{"compound": "MoB2", "space_group": "I41/amd, no. 141", "method": "MACE-MPA-0 (machine-learned potential)", "bulk modulus [GPa]": 307, "experiment": "MoB2 (R-3m): bulk modulus 314 GPa (powder, synchrotron XRD in diamond anvil cell to 24.1 GPa)"}
{"compound": "CuBiHfS4", "space_group": "Imma", "method": "PBEsol", "bulk modulus [GPa]": 76}